First-principles data

[r²SCANh] half-Heusler YPtSb: theoretical minimum vertical gap between the valence and conduction bands = 0.93 eV, D_calc = 9.51 g/cm3; vs measured: band gap = 0.16 eV (high-temperature resistivity)